Relaxed structures from a DFT study of Fe on Si's site in Si2ON2 (Cmc21)

They can include metastable forms and reference structures, such as a clean host or a free molecule. Learned potentials proposed many of the starting structures, and made any amorphous part.

A periodic cell (FeN32O16Si31, charge +1, net moment 1 μB), relaxed in HSE06 with forces of up to 0.14 eV/Å left:
80
Lattice="8.8846 -5.5009 0 -8.8846 -5.5009 0 0 -5.5009 -9.712" pbc="T T T"
Fe -7.348 -10.133 -9.687
O -0.067 -15.223 -9.47
O -4.435 -12.573 -9.477
O 4.462 -12.593 -9.48
O 0.002 -9.852 -9.467
N -2.539 -14.433 -8.957
N 2.582 -14.443 -8.958
N -6.918 -11.668 -8.974
N -1.936 -11.688 -8.955
N 1.952 -11.687 -8.957
N 6.945 -11.685 -8.967
N -2.492 -8.939 -8.954
N 2.486 -8.915 -8.956
Si -1.563 -11.838 -7.282
Si 1.575 -11.833 -7.281
Si -2.849 -9.088 -7.279
Si 2.86 -9.079 -7.279
Si 5.999 -9.077 -7.275
Si -1.586 -6.323 -7.289
Si 1.561 -6.326 -7.263
Si -5.985 -9.089 -7.243
O -0.006 -6.642 -7.08
O 0.009 -12.171 -7.045
O -4.424 -9.425 -7.031
O 4.428 -9.397 -7.034
N -2.498 -13.073 -6.53
N 2.506 -13.075 -6.528
N -6.942 -10.319 -6.53
N -1.925 -10.326 -6.529
N 1.939 -10.323 -6.524
N 6.93 -10.321 -6.532
N -2.494 -7.572 -6.535
N 2.486 -7.566 -6.529
Si -1.57 -10.177 -4.854
Si 1.567 -10.171 -4.852
Si -6.004 -7.418 -4.851
Si -2.865 -7.424 -4.861
Si 2.869 -7.417 -4.854
Si 6.012 -7.426 -4.858
Si -1.58 -4.672 -4.859
Si 1.561 -4.666 -4.85
O 0.001 -9.857 -4.592
O -4.436 -7.099 -4.611
O 4.439 -7.104 -4.613
O -0.007 -4.343 -4.624
N -1.948 -11.687 -4.103
N 1.952 -11.678 -4.088
N -6.392 -8.928 -4.104
N -2.497 -8.934 -4.106
N 2.49 -8.928 -4.091
N 6.38 -8.936 -4.101
N -1.941 -6.184 -4.106
N 1.943 -6.177 -4.103
Si -2.875 -9.077 -2.439
Si 2.896 -9.058 -2.433
Si -7.329 -6.371 -2.432
Si -1.572 -6.335 -2.434
Si 1.561 -6.328 -2.434
Si 7.298 -6.334 -2.434
Si -2.861 -3.592 -2.429
Si 2.872 -3.596 -2.437
O -0.01 -12.132 -2.167
O -4.445 -9.401 -2.186
O 4.446 -9.411 -2.169
O -0.001 -6.662 -2.184
N -1.967 -10.329 -1.677
N -6.391 -7.585 -1.676
N -2.496 -7.576 -1.676
N 2.49 -7.573 -1.671
N 6.395 -7.584 -1.676
N -1.943 -4.831 -1.671
N 1.948 -4.828 -1.67
N 1.975 -10.346 -1.649
Si -2.863 -7.414 -0.006
Si 2.899 -7.389 -0.019
Si -1.568 -4.68 -0.001
Si 1.567 -4.672 -0.001
Si 7.237 -4.673 -0.009
Si -2.852 -1.938 -0.007
Si 2.907 -1.939 -0.025

A periodic cell (FeN32O16Si31, charge -1, net moment 5 μB), relaxed in HSE06:
80
Lattice="8.8846 -5.5009 0 -8.8846 -5.5009 0 0 -5.5009 -9.712" pbc="T T T"
Si -2.936 -12.905 -9.711
Si -1.573 -10.172 -9.7
Si 7.237 -10.116 -9.673
Si -2.849 -7.399 -9.711
O -4.495 -12.525 -9.514
O 4.487 -12.474 -9.544
O 0.007 -9.872 -9.463
O -0.191 -15.105 -9.325
N -1.973 -11.682 -8.952
N 1.947 -11.711 -8.966
N 2.549 -8.992 -8.972
N 6.192 -8.933 -8.959
N 6.955 -11.669 -8.946
N -6.179 -8.885 -8.924
N -2.497 -8.918 -8.946
N 1.858 -6.317 -8.936
Si 1.582 -11.867 -7.293
Si -1.563 -11.835 -7.287
Si -5.947 -9.086 -7.282
Si -2.841 -9.071 -7.263
Si 2.848 -9.097 -7.282
Si 5.96 -9.065 -7.269
Si -1.565 -6.298 -7.276
Si 1.565 -6.344 -7.291
O 0.003 -12.186 -7.06
O -0.01 -6.604 -6.956
O -4.387 -9.415 -6.93
O 4.409 -9.397 -6.945
N -2.504 -13.059 -6.527
N 2.514 -13.089 -6.523
N -6.892 -10.338 -6.541
N -1.893 -10.313 -6.53
N 1.925 -10.346 -6.543
N 6.905 -10.3 -6.524
N -2.48 -7.555 -6.523
N 2.471 -7.595 -6.526
Si -1.546 -10.166 -4.851
Si 1.593 -10.197 -4.859
Si -6.01 -7.452 -4.863
Si -2.862 -7.416 -4.853
Si 2.878 -7.439 -4.874
Si 6.021 -7.407 -4.852
Si -1.57 -4.661 -4.861
Si 1.587 -4.698 -4.879
O 0.024 -9.853 -4.599
O -4.437 -7.124 -4.604
O 4.448 -7.091 -4.624
O 0.011 -4.368 -4.646
N -1.95 -11.663 -4.093
N 1.926 -11.732 -4.147
N -6.384 -8.961 -4.109
N 2.543 -8.951 -4.141
N -2.465 -8.918 -4.095
N 6.419 -8.909 -4.092
N -1.959 -6.162 -4.091
N 1.948 -6.204 -4.107
Si 2.885 -9.102 -2.459
Si -7.308 -6.345 -2.464
Si -2.869 -9.079 -2.428
Si 1.581 -6.358 -2.432
Si -1.574 -6.331 -2.421
Si 7.321 -6.314 -2.418
Si -2.847 -3.57 -2.422
Si 2.862 -3.598 -2.436
O 0 -12.167 -2.216
O -4.443 -9.406 -2.212
O 4.469 -9.385 -2.201
O -0.002 -6.662 -2.201
N 1.945 -10.338 -1.833
N -1.965 -10.32 -1.653
N -6.413 -7.604 -1.685
N -2.51 -7.568 -1.665
N 2.51 -7.591 -1.681
N 6.424 -7.573 -1.664
N -1.935 -4.82 -1.662
N 1.948 -4.847 -1.677
Si 2.929 -7.42 -0.004
Si 1.585 -4.704 0
Fe -7.377 -4.618 -0.012
Si 2.826 -1.943 -0.002

A periodic cell (FeN32O16Si31, charge -2, net moment 4 μB), relaxed in HSE06:
80
Lattice="8.8846 -5.5009 0 -8.8846 -5.5009 0 0 -5.5009 -9.712" pbc="T T T"
Fe 1.436 -15.593 -9.686
Si 2.958 -12.946 -9.709
Si -1.571 -10.173 -9.698
Si 1.601 -10.221 -9.704
Si 7.232 -10.074 -9.672
Si -2.84 -7.379 -9.71
Si 2.809 -7.441 -9.709
O 4.508 -12.417 -9.556
O -4.506 -12.504 -9.54
O 0.013 -9.89 -9.461
O -0.276 -14.92 -9.332
N -1.982 -11.685 -8.954
N 1.955 -11.729 -8.965
N 6.985 -11.652 -8.953
N 2.574 -9.016 -8.972
N 6.107 -8.946 -8.965
N -6.07 -8.892 -8.923
N -2.489 -8.908 -8.945
N 1.832 -6.372 -8.928
Si 1.59 -11.882 -7.294
Si -1.559 -11.839 -7.293
Si -5.922 -9.093 -7.297
Si -2.834 -9.067 -7.26
Si 2.838 -9.103 -7.275
Si 5.936 -9.064 -7.27
Si -1.551 -6.284 -7.279
Si 1.571 -6.348 -7.307
O 0.005 -12.192 -7.064
O -4.364 -9.413 -6.878
O 4.397 -9.397 -6.905
O -0.008 -6.577 -6.917
N -2.507 -13.058 -6.53
N 2.516 -13.103 -6.52
N 1.923 -10.359 -6.538
N -6.866 -10.347 -6.541
N -1.878 -10.312 -6.536
N 6.893 -10.293 -6.524
N 2.458 -7.606 -6.517
N -2.468 -7.546 -6.527
Si -1.536 -10.166 -4.855
Si -6.016 -7.465 -4.864
Si -2.86 -7.416 -4.858
Si 2.876 -7.45 -4.872
Si 6.019 -7.406 -4.854
Si -1.569 -4.659 -4.865
Si 1.598 -4.708 -4.889
Si 1.606 -10.21 -4.844
O 0.015 -4.375 -4.659
O 0.03 -9.856 -4.603
O -4.436 -7.136 -4.608
O 4.448 -7.085 -4.631
N 1.918 -11.756 -4.155
N -1.955 -11.66 -4.098
N -6.382 -8.974 -4.106
N 2.559 -8.957 -4.143
N -2.455 -8.916 -4.099
N 6.422 -8.907 -4.091
N -1.962 -6.16 -4.09
N 1.95 -6.21 -4.105
Si -7.314 -6.333 -2.454
Si -2.867 -9.083 -2.431
Si 2.862 -9.122 -2.439
Si 1.595 -6.367 -2.427
Si -1.57 -6.332 -2.418
Si 7.324 -6.319 -2.42
Si -2.857 -3.57 -2.419
Si 2.856 -3.597 -2.431
O -0.009 -12.21 -2.244
O -4.443 -9.404 -2.226
O 4.466 -9.394 -2.203
O 0.003 -6.655 -2.207
N 1.901 -10.331 -1.881
N -1.975 -10.328 -1.656
N -6.419 -7.611 -1.686
N -2.508 -7.57 -1.668
N 2.537 -7.584 -1.685
N 6.421 -7.574 -1.665
N 1.951 -4.853 -1.673
N -1.933 -4.819 -1.661
Si -2.957 -7.407 -0.001

A periodic cell (FeN32O16Si31, charge -3, net moment 3 μB), relaxed in HSE06 with forces of up to 0.13 eV/Å left:
80
Lattice="8.8846 -5.5009 0 -8.8846 -5.5009 0 0 -5.5009 -9.712" pbc="T T T"
Si 2.87 -12.966 -9.701
Si 2.829 -7.409 -9.699
Si 7.509 -10.171 -9.637
O -4.445 -12.629 -9.527
O 4.437 -12.521 -9.545
O -0.012 -9.865 -9.511
N -2.505 -14.448 -8.989
N -1.96 -11.693 -8.98
N 1.927 -11.695 -8.972
N 6.932 -11.726 -9.015
N 2.53 -8.986 -8.983
N -2.525 -8.94 -8.991
N 2.579 -14.397 -8.935
N 1.921 -6.295 -8.925
O 8.582 -10.137 -8.329
Si -1.399 -6.196 -7.386
Si 1.586 -11.852 -7.298
Si -1.577 -11.821 -7.308
Si -5.986 -9.089 -7.333
Si 2.873 -9.079 -7.304
Si 6.026 -9.084 -7.317
Si -2.84 -9.016 -7.296
Si 1.595 -6.33 -7.32
O -0.004 -12.122 -7.061
O 4.448 -9.379 -7.07
O -4.396 -9.337 -6.982
O 0.057 -6.727 -6.871
N -1.941 -10.307 -6.558
N -2.405 -7.518 -6.578
N -2.484 -13.069 -6.544
N 2.476 -13.093 -6.522
N -6.842 -10.352 -6.511
N 1.978 -10.342 -6.539
N 6.836 -10.342 -6.486
N 2.514 -7.594 -6.522
Si -1.56 -10.174 -4.884
Si 1.604 -10.197 -4.86
Si -6.008 -7.444 -4.875
Si -2.832 -7.415 -4.925
Si 2.876 -7.441 -4.872
Si 6.023 -7.426 -4.874
Si -1.581 -4.683 -4.872
Si 1.595 -4.693 -4.885
O 0.018 -9.877 -4.664
O -4.42 -7.132 -4.669
O 0.006 -4.378 -4.656
O 4.454 -7.104 -4.625
N -1.957 -11.676 -4.128
N 1.954 -11.718 -4.131
N -6.397 -8.942 -4.103
N -2.463 -8.92 -4.129
N 2.517 -8.939 -4.125
N 6.4 -8.93 -4.106
N -1.954 -6.179 -4.097
N 1.963 -6.193 -4.1
Si -2.846 -9.106 -2.445
Si 2.805 -9.114 -2.421
Si -7.344 -6.312 -2.437
Si -1.579 -6.336 -2.437
Si 1.592 -6.334 -2.432
Si 7.297 -6.327 -2.438
Si -2.907 -3.585 -2.445
Si 2.864 -3.559 -2.432
O -0.031 -12.255 -2.288
O -4.44 -9.376 -2.236
O 4.411 -9.421 -2.216
O 0.003 -6.618 -2.203
N 1.803 -10.292 -1.828
N -1.975 -10.349 -1.686
N -6.407 -7.568 -1.683
N -2.478 -7.587 -1.691
N 2.496 -7.57 -1.685
N 6.361 -7.586 -1.705
N -1.976 -4.829 -1.687
N 1.955 -4.821 -1.683
Fe 1.042 -10.05 -0.013
Si -2.881 -7.461 -0.02
Si -1.595 -4.676 -0.016
Si 1.578 -4.689 -0.007
Si -2.896 -1.91 -0.029

A periodic cell (FeN32O16Si31, charge -4, net moment 2 μB), relaxed in HSE06 with forces of up to 0.17 eV/Å left:
80
Lattice="8.8846 -5.5009 0 -8.8846 -5.5009 0 0 -5.5009 -9.712" pbc="T T T"
Fe 0.971 -15.685 -9.675
Si 2.857 -12.979 -9.682
Si 2.852 -7.415 -9.697
O -4.405 -12.698 -9.535
O 4.439 -12.545 -9.537
O -0.012 -9.864 -9.527
N -2.385 -14.467 -8.979
N -1.951 -11.688 -8.99
N 1.935 -11.68 -8.965
N 6.984 -11.691 -9.026
N 2.533 -8.983 -8.986
N -2.51 -8.921 -8.999
N 2.497 -14.388 -8.912
N 1.935 -6.308 -8.948
O 0.039 -5.052 -7.924
Si -1.272 -6.169 -7.396
Si 1.367 -6.191 -7.38
Si -1.577 -11.819 -7.315
Si 1.595 -11.829 -7.291
Si -6.009 -9.083 -7.32
Si 6.04 -9.111 -7.335
Si -2.85 -8.991 -7.307
Si 2.86 -9.017 -7.295
O 0 -12.11 -7.062
O 4.45 -9.362 -7.108
O -4.407 -9.33 -7.025
O 0.021 -6.983 -6.724
N -2.484 -13.077 -6.565
N -1.951 -10.302 -6.579
N -2.456 -7.492 -6.606
N 2.496 -7.535 -6.558
N 2.481 -13.067 -6.508
N -6.786 -10.351 -6.458
N 1.976 -10.315 -6.537
N 6.84 -10.349 -6.482
Si -2.845 -7.402 -4.958
Si -1.576 -10.169 -4.906
Si 1.593 -10.166 -4.861
Si -6.015 -7.417 -4.861
Si 2.847 -7.415 -4.919
Si 6 -7.435 -4.901
Si -1.584 -4.683 -4.874
Si 1.604 -4.682 -4.87
O -0.001 -9.888 -4.663
O -4.427 -7.118 -4.644
O 4.439 -7.113 -4.64
O 0.004 -4.379 -4.649
N -1.971 -11.684 -4.167
N -2.485 -8.915 -4.158
N 1.961 -11.68 -4.118
N -6.418 -8.91 -4.088
N 2.485 -8.905 -4.119
N 6.389 -8.928 -4.109
N -1.963 -6.181 -4.101
N 1.972 -6.174 -4.082
Si -2.864 -9.098 -2.48
Si 7.284 -6.342 -2.482
Si 2.771 -9.099 -2.409
Si -7.349 -6.28 -2.424
Si -1.581 -6.332 -2.446
Si 1.598 -6.321 -2.425
Si -2.927 -3.579 -2.446
Si 2.849 -3.535 -2.428
O -0.038 -12.252 -2.319
O -4.453 -9.354 -2.248
O 4.389 -9.41 -2.226
O 0.002 -6.59 -2.203
N -2.018 -10.366 -1.756
N 1.766 -10.264 -1.792
N -2.454 -7.603 -1.698
N 2.492 -7.554 -1.67
N 6.357 -7.581 -1.711
N -6.4 -7.543 -1.684
N -1.995 -4.829 -1.692
N 1.955 -4.805 -1.678
Si -1.283 -10.182 -0.092
Si -2.831 -7.493 -0.017
Si -1.598 -4.666 -0.024
Si 1.584 -4.679 -0.002
Si -2.871 -1.873 -0.019

A periodic cell (FeN32O16Si31, charge -4, net moment 4 μB), relaxed in HSE06 with forces of up to 0.15 eV/Å left:
80
Lattice="8.8846 -5.5009 0 -8.8846 -5.5009 0 0 -5.5009 -9.712" pbc="T T T"
Si 2.887 -12.956 -9.704
Si 2.822 -7.399 -9.7
Fe 1.08 -15.563 -9.64
O -4.438 -12.655 -9.553
O 4.461 -12.53 -9.552
O -0.01 -9.877 -9.516
N -2.458 -14.463 -8.969
N -1.966 -11.69 -8.985
N 1.943 -11.686 -8.976
N 6.997 -11.682 -9.01
N 2.526 -8.977 -8.996
N -2.504 -8.919 -8.997
N 2.546 -14.375 -8.922
N 1.897 -6.302 -8.94
O 0.004 -5.099 -7.796
Si -1.27 -6.185 -7.362
Si 1.332 -6.218 -7.36
Si -1.581 -11.825 -7.313
Si 1.591 -11.835 -7.3
Si -5.991 -9.098 -7.315
Si 6.009 -9.116 -7.317
Si -2.841 -8.997 -7.304
Si 2.842 -9.015 -7.302
O -0.002 -12.131 -7.079
O 4.422 -9.363 -7.079
O -4.396 -9.352 -7.025
O 0.007 -7.078 -6.716
N -2.49 -13.078 -6.56
N -1.939 -10.305 -6.573
N 1.955 -10.316 -6.553
N -2.478 -7.498 -6.599
N 2.492 -7.53 -6.568
N 2.489 -13.076 -6.529
N -6.773 -10.365 -6.464
N 6.791 -10.364 -6.466
Si -2.856 -7.401 -4.952
Si -1.568 -10.163 -4.9
Si 1.592 -10.166 -4.872
Si -6.023 -7.428 -4.876
Si 2.858 -7.409 -4.935
Si 6.01 -7.43 -4.894
Si -1.592 -4.687 -4.875
Si 1.601 -4.69 -4.881
O 0.001 -4.399 -4.659
O 0.004 -9.871 -4.649
O -4.44 -7.125 -4.643
O 4.446 -7.103 -4.64
N -1.961 -11.678 -4.162
N 1.938 -11.698 -4.154
N -2.488 -8.914 -4.154
N 2.514 -8.907 -4.153
N -6.43 -8.916 -4.097
N 6.411 -8.918 -4.103
N -1.973 -6.181 -4.093
N 1.973 -6.179 -4.089
Si -2.878 -9.094 -2.478
Si 2.817 -9.097 -2.453
Si -7.329 -6.279 -2.451
Si 7.288 -6.326 -2.473
Si -1.579 -6.339 -2.441
Si 1.598 -6.331 -2.433
Si -2.892 -3.571 -2.444
Si 2.835 -3.535 -2.436
O -0.028 -12.195 -2.299
O -4.468 -9.341 -2.257
O 4.425 -9.384 -2.237
O 0.005 -6.614 -2.207
N 1.862 -10.283 -1.851
N -2.051 -10.365 -1.746
N -6.424 -7.552 -1.687
N -2.461 -7.603 -1.689
N 2.504 -7.561 -1.684
N 6.393 -7.583 -1.701
N -1.978 -4.832 -1.688
N 1.949 -4.812 -1.686
Si -1.326 -10.142 -0.077
Si -2.868 -7.482 -0.012
Si -1.596 -4.671 -0.018
Si 1.583 -4.681 -0.009
Si -2.844 -1.863 -0.013

A periodic cell (FeN32O16Si31, charge +1, net moment 3 μB), relaxed in HSE06 with forces of up to 0.15 eV/Å left:
80
Lattice="8.8846 -5.5009 0 -8.8846 -5.5009 0 0 -5.5009 -9.712" pbc="T T T"
Si -2.885 -12.893 -9.71
Si -1.563 -10.171 -9.705
Si 7.231 -10.141 -9.674
Si -2.859 -7.427 -9.708
O 4.446 -12.614 -9.481
O -4.46 -12.528 -9.485
O 0.012 -9.852 -9.47
O -0.115 -15.208 -9.281
N 2.566 -14.45 -8.963
N -2.604 -14.415 -8.951
N -6.987 -11.741 -8.991
N 1.948 -11.696 -8.969
N 2.493 -8.927 -8.965
N -1.95 -11.674 -8.946
N 6.911 -11.666 -8.947
N -2.476 -8.925 -8.947
Si -1.57 -11.826 -7.275
Si 1.566 -11.844 -7.293
Si -5.987 -9.099 -7.263
Si -2.849 -9.077 -7.277
Si 2.856 -9.087 -7.28
Si 5.984 -9.059 -7.264
Si -1.601 -6.313 -7.278
Si 1.543 -6.338 -7.25
O -0.021 -6.647 -7.071
O 0.001 -12.169 -7.048
O -4.424 -9.42 -7.042
O 4.418 -9.395 -7.009
N -2.503 -13.057 -6.517
N 2.501 -13.087 -6.544
N -6.929 -10.337 -6.541
N -1.928 -10.314 -6.518
N 1.935 -10.333 -6.539
N 6.917 -10.307 -6.526
N -2.498 -7.566 -6.52
N 2.475 -7.577 -6.531
Si 1.571 -10.187 -4.866
Si -5.997 -7.439 -4.873
Si 2.876 -7.426 -4.861
Si -1.574 -4.661 -4.858
Si 1.569 -4.682 -4.861
Si -1.563 -10.163 -4.846
Si -2.862 -7.413 -4.848
Si 6.02 -7.408 -4.843
O 0.012 -9.854 -4.594
O -4.439 -7.101 -4.613
O 4.441 -7.105 -4.609
O 0.005 -4.349 -4.635
N -1.953 -11.662 -4.081
N 1.942 -11.708 -4.126
N -6.374 -8.951 -4.119
N -2.475 -8.916 -4.091
N 2.51 -8.949 -4.112
N 6.411 -8.913 -4.092
N -1.949 -6.165 -4.096
N 1.942 -6.193 -4.112
Si 2.934 -9.067 -2.459
Si -7.31 -6.394 -2.469
Si 2.893 -3.62 -2.454
Si -2.856 -9.064 -2.424
Si -1.572 -6.321 -2.426
Si 1.562 -6.345 -2.443
Si 7.314 -6.307 -2.413
Si -2.83 -3.566 -2.423
O 0.009 -12.128 -2.174
O -4.425 -9.414 -2.186
O 4.48 -9.394 -2.176
O -0.002 -6.662 -2.187
N 2.018 -10.367 -1.723
N -6.384 -7.608 -1.699
N -2.503 -7.554 -1.664
N 2.489 -7.593 -1.687
N 6.41 -7.56 -1.661
N -1.926 -4.812 -1.665
N 1.965 -4.845 -1.681
N -1.93 -10.298 -1.649
Si 2.883 -7.411 -0.03
Fe -7.389 -4.666 -0.023
Si 1.569 -4.688 -0.016
Si 2.907 -1.963 -0.05

A periodic cell (FeN32O16Si31, charge +2, net moment 2 μB), relaxed in DD-RSH-CAM with forces of up to 0.18 eV/Å left:
80
Lattice="8.8846 -5.5009 0 -8.8846 -5.5009 0 0 -5.5009 -9.712" pbc="T T T"
Si -2.899 -12.906 -9.706
Si -1.569 -10.204 -9.702
Si 7.143 -10.141 -9.692
O 4.502 -12.662 -9.563
O -4.485 -12.556 -9.522
O 0.006 -9.934 -9.487
O -0.224 -15.212 -9.426
N 2.593 -14.327 -8.874
N -1.989 -11.683 -8.929
N 1.985 -11.7 -8.947
N 6.885 -11.664 -8.939
N 2.477 -8.97 -8.948
N -2.432 -8.93 -8.939
N 6.226 -8.917 -8.936
N 1.991 -6.277 -8.903
Si -1.573 -11.836 -7.271
Si 1.564 -11.834 -7.276
Si -2.796 -9.073 -7.273
Si 2.86 -9.097 -7.265
Si 5.973 -9.06 -7.252
Si -1.6 -6.299 -7.284
Si -5.932 -9.057 -7.164
Si 1.566 -6.346 -7.183
O 0.004 -12.134 -7.093
O -4.385 -9.371 -7.087
O -0.002 -6.568 -7.141
O 4.411 -9.348 -6.994
N -2.477 -13.074 -6.503
N 2.482 -13.073 -6.508
N -6.877 -10.329 -6.523
N -1.933 -10.332 -6.506
N 1.946 -10.337 -6.531
N 6.89 -10.318 -6.517
N -2.441 -7.576 -6.509
N 2.467 -7.595 -6.504
Si 1.563 -10.185 -4.873
Si -5.996 -7.436 -4.854
Si 2.894 -7.425 -4.857
Si -1.582 -4.683 -4.858
Si -1.566 -10.178 -4.839
Si -2.851 -7.428 -4.849
Si 6.035 -7.429 -4.84
Si 1.566 -4.684 -4.846
O 0.001 -4.423 -4.673
O 0.01 -9.901 -4.605
O -4.433 -7.168 -4.646
O 4.455 -7.165 -4.617
N -1.963 -11.674 -4.08
N 1.954 -11.703 -4.14
N -6.423 -8.93 -4.101
N -2.465 -8.923 -4.086
N 2.488 -8.933 -4.121
N 6.437 -8.925 -4.082
N -1.975 -6.171 -4.083
N 1.979 -6.184 -4.102
Si 2.975 -9.01 -2.512
Si -7.333 -6.412 -2.517
Si -2.888 -9.057 -2.433
Si -1.579 -6.338 -2.423
Si 1.552 -6.335 -2.449
Si 7.283 -6.29 -2.417
Si -2.803 -3.582 -2.422
Si 2.858 -3.61 -2.45
O 0.002 -11.962 -2.175
O 4.488 -9.351 -2.186
O -4.465 -9.315 -2.216
O -0.003 -6.631 -2.22
N 2.083 -10.369 -1.8
N -6.459 -7.603 -1.67
N -2.49 -7.573 -1.651
N 2.466 -7.601 -1.671
N 6.481 -7.596 -1.658
N 1.974 -4.856 -1.665
N -1.952 -4.843 -1.651
N -2.058 -10.33 -1.649
Fe 1.433 -10.103 -0.013
Si 2.949 -7.322 -0.048
Si 1.558 -4.709 -0.009
Si 2.907 -2.039 -0.036
Si -2.8 -1.946 -0.005

A periodic cell (FeN32O16Si31, charge +1, net moment 1 μB), relaxed in DD-RSH-CAM with forces of up to 0.18 eV/Å left:
80
Lattice="8.8846 -5.5009 0 -8.8846 -5.5009 0 0 -5.5009 -9.712" pbc="T T T"
Si -2.92 -12.903 -9.706
Si -1.566 -10.198 -9.705
Si 7.165 -10.124 -9.674
O 4.495 -12.665 -9.561
O -4.498 -12.54 -9.517
O 0.012 -9.944 -9.484
O -0.237 -15.136 -9.356
N 2.554 -14.357 -8.902
N -1.996 -11.68 -8.935
N 1.994 -11.703 -8.942
N 6.887 -11.658 -8.939
N 2.488 -8.972 -8.948
N -2.427 -8.923 -8.938
N 6.193 -8.918 -8.94
N 1.929 -6.289 -8.942
Si -1.572 -11.828 -7.278
Si 1.57 -11.833 -7.275
Si -2.81 -9.069 -7.276
Si 2.852 -9.092 -7.261
Si 5.964 -9.053 -7.252
Si -1.6 -6.294 -7.285
Si -5.957 -9.065 -7.198
Si 1.56 -6.347 -7.209
O 0.003 -12.12 -7.099
O -4.399 -9.361 -7.099
O -0.01 -6.572 -7.118
O 4.406 -9.339 -6.969
N -2.469 -13.067 -6.507
N 2.468 -13.085 -6.507
N -6.872 -10.344 -6.529
N -1.942 -10.327 -6.506
N 1.95 -10.339 -6.521
N 6.883 -10.313 -6.519
N -2.449 -7.572 -6.512
N 2.46 -7.591 -6.505
Si -1.58 -4.681 -4.86
Si 1.576 -4.702 -4.854
Si -1.554 -10.173 -4.839
Si 1.582 -10.187 -4.848
Si -6.013 -7.443 -4.845
Si -2.86 -7.432 -4.85
Si 2.902 -7.443 -4.85
Si 6.045 -7.417 -4.838
O -4.441 -7.186 -4.656
O 0.006 -4.444 -4.688
O 0.019 -9.895 -4.622
O 4.466 -7.148 -4.639
N -1.949 -11.665 -4.073
N 1.962 -11.704 -4.116
N -6.422 -8.948 -4.105
N -2.456 -8.92 -4.081
N 2.513 -8.941 -4.112
N 6.461 -8.911 -4.086
N -1.989 -6.168 -4.086
N 1.983 -6.196 -4.101
Si 2.94 -9.079 -2.462
Si -7.279 -6.34 -2.452
Si -2.883 -9.064 -2.426
Si 1.56 -6.357 -2.445
Si -1.585 -6.331 -2.425
Si 7.331 -6.288 -2.407
Si -2.8 -3.557 -2.425
Si 2.855 -3.619 -2.448
O 0.029 -12.004 -2.171
O -4.459 -9.34 -2.228
O 4.508 -9.282 -2.212
O -0.009 -6.628 -2.236
N 2.109 -10.372 -1.757
N -6.459 -7.639 -1.674
N -2.499 -7.567 -1.651
N 2.471 -7.601 -1.674
N 6.503 -7.581 -1.653
N 1.977 -4.872 -1.666
N -1.951 -4.834 -1.654
N -2.027 -10.321 -1.639
Fe 1.381 -10.137 -0.106
Si 2.935 -7.353 -0.052
Si 1.571 -4.715 -0.01
Si 2.893 -2.027 -0.05
Si -2.807 -1.938 -0.009

A periodic cell (FeN32O16Si31, charge +1, net moment 3 μB), relaxed in DD-RSH-CAM with forces of up to 0.25 eV/Å left:
80
Lattice="8.8846 -5.5009 0 -8.8846 -5.5009 0 0 -5.5009 -9.712" pbc="T T T"
Si -2.922 -12.904 -9.708
Si -1.568 -10.2 -9.707
Si 7.158 -10.13 -9.686
O 4.502 -12.664 -9.556
O -4.5 -12.541 -9.52
O 0.009 -9.946 -9.485
O -0.24 -15.18 -9.376
N 2.49 -8.975 -8.951
N 2.585 -14.333 -8.872
N -1.996 -11.682 -8.936
N 1.993 -11.702 -8.943
N 6.884 -11.66 -8.938
N -2.425 -8.925 -8.937
N 6.198 -8.919 -8.945
N 1.961 -6.286 -8.901
Si -1.569 -11.83 -7.279
Si 1.575 -11.836 -7.273
Si -2.803 -9.069 -7.273
Si 2.854 -9.091 -7.263
Si 5.966 -9.055 -7.257
Si -1.597 -6.292 -7.286
Si -5.944 -9.063 -7.172
Si 1.566 -6.35 -7.189
O 0.008 -12.125 -7.104
O -4.391 -9.367 -7.088
O -0.006 -6.569 -7.109
O 4.408 -9.341 -6.978
N -2.467 -13.07 -6.511
N 2.474 -13.086 -6.5
N -6.869 -10.341 -6.515
N -1.936 -10.328 -6.508
N 1.952 -10.339 -6.528
N 6.887 -10.312 -6.519
N -2.446 -7.57 -6.513
N 2.465 -7.592 -6.499
Si 1.583 -10.187 -4.855
Si -2.862 -7.431 -4.852
Si -1.581 -4.68 -4.859
Si -1.551 -10.173 -4.84
Si -6.016 -7.438 -4.84
Si 2.907 -7.446 -4.847
Si 6.046 -7.418 -4.843
Si 1.576 -4.701 -4.84
O -4.443 -7.185 -4.651
O 0.006 -4.445 -4.682
O 0.02 -9.889 -4.628
O 4.469 -7.144 -4.639
N -1.949 -11.666 -4.08
N 1.945 -11.711 -4.131
N -6.421 -8.945 -4.101
N -2.458 -8.92 -4.086
N 2.519 -8.942 -4.123
N 6.458 -8.912 -4.087
N -1.991 -6.168 -4.088
N 1.984 -6.2 -4.096
Si 2.929 -9.09 -2.472
Si -7.298 -6.328 -2.469
Si -2.889 -9.065 -2.432
Si 1.558 -6.36 -2.441
Si -1.587 -6.331 -2.426
Si 7.32 -6.292 -2.413
Si -2.809 -3.561 -2.427
Si 2.848 -3.61 -2.442
O 0.014 -12.014 -2.175
O -4.466 -9.333 -2.226
O 4.5 -9.284 -2.217
O -0.011 -6.628 -2.233
N 2.07 -10.364 -1.81
N -6.47 -7.627 -1.672
N -2.501 -7.57 -1.654
N 2.466 -7.607 -1.666
N 6.495 -7.586 -1.654
N 1.976 -4.872 -1.664
N -1.955 -4.835 -1.655
N -2.043 -10.326 -1.647
Fe 1.421 -10.096 -0.087
Si 2.946 -7.337 -0.052
Si 1.568 -4.714 -0.007
Si 2.889 -2.026 -0.047
Si -2.801 -1.941 -0.009
